When C₂₉H₂₃OP [No. 9] (P = 2 GPa) is calculated with rVV10, the average volume per atom is 9.0 Å³/atom. When C29H23OP (Cc) at ambient pressure is measured, the volume is 10.57 Å³/atom (273 K, diffraction).